First-principles data

Cs₂MnTe₂ (space group Ibam) / r²SCAN / maximum atomic magnetic moment μ_max: 4.35 μB / magnetization: 0.00 T / energy gain of the FM state over the most stable alternative spin configuration: -86 meV per magnetic atom
F₈IrPt (space group P2₁) / GGA-PBE / maximum atomic magnetic moment μ_max: 1.12 μB / magnetization: 0.00 T / energy gain of the FM state over the most stable alternative spin configuration: -4 meV per magnetic atom
CuLa₂NiO₆ (space group C2/m) / r²SCAN+U (remark: the magnetic order is undecided) / maximum atomic magnetic moment μ_max: 0.90 μB / magnetization: 0.00 T / magnitude of the spin polarization at the Fermi level: 0.0 %
CFe₃Sn (space group Pm3̄m) / GGA-PBE / maximum atomic magnetic moment μ_max: 0.79 μB / magnetization: 0.00 T / magnitude of the spin polarization at the Fermi level: 0.0 % / energy gain of the FM state over the most stable alternative spin configuration: -37 meV per magnetic atom
LiMgPdSn-type AlCrHfV / r²SCAN+rVV10 / maximum atomic magnetic moment μ_max: 3.23 μB / magnetization: 0.00 T / energy gain of the FM state over the most stable alternative spin configuration: -592 meV per magnetic atom
MnSe₂Tl (space group C2/m) / r²SCAN / maximum atomic magnetic moment μ_max: 3.54 μB / magnetization: 0.00 T / energy gain of the FM state over the most stable alternative spin configuration: -96 meV per magnetic atom
Co2FeSi (space group Fm-3m) / GGA-PBE / maximum atomic magnetic moment μ_max: 2.79 μB / magnetization: 1.44 T / magnitude of the spin polarization at the Fermi level: 51 % / energy gain of the FM state over the most stable alternative spin configuration: 96 meV per magnetic atom; vs expt.: ordered moment 2.6 μB (L2_1 full Heusler, for Fe, 300 K, XMCD at L2), saturation magnetisation 1.546 T (bulk)
MnFe3 (space group P4/mmm) / r²SCAN / maximum atomic magnetic moment μ_max: 3.20 μB / magnetization: 0.00 T / magnitude of the spin polarization at the Fermi level: 0.0 % / energy gain of the FM state over the most stable alternative spin configuration: -42 meV per magnetic atom
Ac₂CoMnO₆ (space group C2/m) / r²SCAN+U / maximum atomic magnetic moment μ_max: 2.79 μB / magnetization: 0.57 T
O₈RuS₂Tl (space group C2/m) / HSE / maximum atomic magnetic moment μ_max: 0.64 μB / magnetization: 0.00 T / energy gain of the FM state over the most stable alternative spin configuration: -11 meV per magnetic atom
CrMnO₆Ti₂ (space group P1) / r²SCAN+U / maximum atomic magnetic moment μ_max: 4.10 μB / magnetization: 0.11 T / energy gain of the FM state over the most stable alternative spin configuration: -36.3 meV per magnetic atom
EuPdSn (space group Pnma) / r²SCAN / maximum atomic magnetic moment μ_max: 6.78 μB / magnetization: 0.00 T / magnitude of the spin polarization at the Fermi level: 0.0 % / energy gain of the FM state over the most stable alternative spin configuration: -6 meV per magnetic atom
Li2MnCuP2 (space group I-42d) / r²SCAN / maximum atomic magnetic moment μ_max: 3.83 μB / magnetization: 0.52 T / magnitude of the spin polarization at the Fermi level: 100 % / energy gain of the FM state over the most stable alternative spin configuration: 81.4 meV per magnetic atom
AuF₄Ni (space group P1̄) / r²SCAN+U / maximum atomic magnetic moment μ_max: 1.70 μB / magnetization: 0.15 T / energy gain of the FM state over the most stable alternative spin configuration: 1 meV per magnetic atom
delafossite CuEuO₂ / GGA-PBE / maximum atomic magnetic moment μ_max: 6.11 μB / magnetization: 1.04 T / magnitude of the spin polarization at the Fermi level: 100 % / energy gain of the FM state over the most stable alternative spin configuration: 20 meV per magnetic atom
lead nickelate (space group R3c) / GGA-PBE / maximum atomic magnetic moment μ_max: 1.19 μB / magnetization: 0.00 T / magnitude of the spin polarization at the Fermi level: 0.0 % / energy gain of the FM state over the most stable alternative spin configuration: -169 meV per magnetic atom